We ran r²SCAN on trigonal K$_2$PtC$_2$ (P$\bar{3}$m1, No. 164) (+2% uniaxial strain along [11-20]) (remark: doubtful) and found that its electron effective mass is 0.26 m_0.
When monoclinic ordered Mg$_{0.75}$Zn$_{0.25}$O (C2/m, No. 12) (C2/m order with 42% unlike pairs) is calculated with RPBE, the volume per atom is 10.2 Å3/atom.
When Pt3NiGe2Si2 (Pm) (+1.2% uniaxial strain along [001]) is calculated with revPBE, the volume per atom is 15.8 Å3/atom.
We ran LDA on orthorhombic WMoSiN (Pmm2, No. 25) and found that its E$_{form}$ is -0.35 eV/atom.
We ran revPBE on TiTaC2 (R-3m) and found that its electronic density of states near the Fermi level (within about 0.2 eV) is 0.303 states/eV per atom and its average band velocity magnitude at E$_F$ is 6.641 10⁵ m/s.
We ran GGA-PBE on cubic Ni$_2$AlGe (Fm$\bar{3}$m, No. 225) (on the lattice of Ni2MnGe) and found that its mean NN distance is 2.514 Å and its Al-site bond length averaged over the 8 nearest neighbours is 2.514 Å.
We ran revTPSS on rhombohedral RhCo (R$\bar{3}$m, No. 166) and found that its E$_{form}$ is 0.09 eV/atom.
When trigonal NbSi$_7$C$_8$ (P3m1, No. 156) is calculated with GGA-PBE, the electronic density of states near the Fermi level (within about 0.4 eV) is 0.130 states/eV per atom.
When triclinic MgCdZnO$_3$ (P1, No. 1) (P1 order with 69% unlike pairs) is calculated with LDA+U (remark: doubtful: it includes the strain energy of another functional's geometry), the relative energy taking the Cm atomic ordering with 50% unlike-species pairs as zero is -18.58 meV per atom.
We ran r²SCAN on LuSe (P63mc) (remark: doubtful: it includes the strain energy of another functional's geometry) and found that its E$_{form}$ is -1.35 eV/atom.
We ran r2SCAN+SOC on rock-salt HfN (Fm-3m) and found that its volume per atom is 11.6 Å3/atom. In experiments on it, the volume is 11.53 Å³/atom (diffraction).
We ran GGA-PBEsol on rhombohedral Zn$_2$GaIn$_3$O$_8$ (R$\bar{3}$m, No. 166) (+1.2% biaxial strain in the (0001) plane) and found that its volume per atom is 12.2 Å3/atom.
When ZrVCN (P4/mmm) is calculated with WC (remark: doubtful), the electronic density of states near the Fermi level (within about 0.2 eV) is 0.598 states/eV per atom and the average band velocity magnitude at E$_F$ is 4.235 10⁵ m/s.
We ran LDA on monoclinic AlB$_5$N$_6$ (Cm, No. 8) (+1.6% biaxial strain in the (001) plane) (remark: doubtful) and found that its hole eff. mass (directional harmonic avg.) is 1.143 m_0.
We ran GGA-PBE on rhombohedral LaSb$_2$FeO$_6$ (R3, No. 146) (at 5 GPa) and found that its highest spin moment of any atom is 4.088 Bohr magnetons.
When orthorhombic Co$_3$NiSi$_8$ (Cmmm, No. 65) (at 15 GPa) is calculated with LDA (VWN), the electronic density of states near the Fermi level (within about 0.4 eV) is 0.235 states/eV per atom.
When triclinic Sr$_2$MnS$_3$O$_9$ (P$\bar{1}$, No. 2) is calculated with PBE+U, the volume per atom is 15.6 Å3/atom.
We ran SevenNet-l3i5 (machine-learned potential) on cubic perovskite SrTiO$_3$ and found that its volume per atom is 12.3 Å3/atom. As measured, it has a volume of 11.85 Å³/atom (diffraction).
When tetragonal Cu$_2$Ru$_2$AsSb (P4mm, No. 99) is calculated with GGA-PBEsol, the electronic density of states near the Fermi level (within about 0.2 eV) is 0.396 states/eV per atom.
We ran PBE+D3 on Au3AgIn (P3m1) (+2% biaxial strain in the (0001) plane) and found that its electronic density of states near the Fermi level (within about 0.2 eV) is 0.324 states/eV per atom, its strain energy per atom is 6.072 meV per atom and its ⟨σ$_∥$⟩ (tension positive) is 2.534 GPa.
We ran PBE+D3(BJ) on hexagonal HgBiO$_2$ (P6$_3$/mmc, No. 194) and found that its electronic density of states near the Fermi level (within about 0.2 eV) is 0.574 states/eV per atom.
When orthorhombic SiO$_2$ (Pna2$_1$, No. 33) (+1.6% uniaxial strain along [001]) is calculated with optB88-vdW, the volume per atom is 13.3 Å3/atom. Experimentally, unstrained SiO2 (P3221) has a volume of 12.56 Å³/atom (298 K, diffraction).
When hexagonal AlB$_3$As$_4$ (P$\bar{6}$m2, No. 187) is calculated with GFN1-xTB (tight binding) (remark: doubtful: it relaxed to a cell whose proportions differ from the given one's by over 8%), the volume per atom is 18.4 Å3/atom.
When rhombohedral MoSTe (R3m, No. 160) is calculated with LDA, the volume per atom is 20.1 Å3/atom.
We ran GGA-PBEsol on rhombohedral B$_4$AlNSb$_4$ (R3m, No. 160) and found that its ρ is 5.685 g/cm³, its mean NN distance is 2.089 Å, its cell length a is 3.606 Å, its length of lattice vector c is 44.47 Å and its mean first-shell distance ⟨R⟩ for the Sb site is 2.244 Å.
We ran MACE-MPA-0 (machine-learned potential) on cubic TiNi$_5$ (F$\bar{4}$3m, No. 216) and found that its wavenumber of the lowest-lying optical phonon at the Brillouin zone centre (negative if imaginary) is 65.52 cm⁻¹.
We ran LAK on cubic PbGe (F$\bar{4}$3m, No. 216) (on the lattice of SnGe) and found that its electronic density of states near the Fermi level (within about 0.2 eV) is 0.110 states/eV per atom.
We ran PET-OMAD-S+D3(BJ) (machine-learned potential) on LiScF4 (R-3m) (at 2.5 GPa) and found that its volume per atom is 10.4 Å3/atom.
We ran rSCAN on orthorhombic TiWRu$_3$Ni$_3$ (Pmm2, No. 25) and found that its electronic density of states near the Fermi level (within about 0.2 eV) is 0.906 states/eV per atom.
We ran GGA-PBEsol on monoclinic PdCo$_5$Al$_6$ (C2/m, No. 12) and found that its E$_{form}$ is -0.63 eV/atom.
When monoclinic ordered GeSe$_{0.375}$Te$_{0.625}$ (Cm, No. 8) (+1.5% biaxial strain in the (001) plane) is calculated with PET-OMAD-S (machine-learned potential), the strain energy per atom is 2.004 meV per atom and the ⟨σ$_∥$⟩ (tension positive) is 0.858 GPa.
We ran PBE+D3(BJ) on hexagonal MoSeTe (P6$_3$mc, No. 186) (-1% biaxial strain in the (0001) plane) (remark: without LO-TO splitting) and found that its ω$_{max}$(Γ) is 324 cm⁻¹.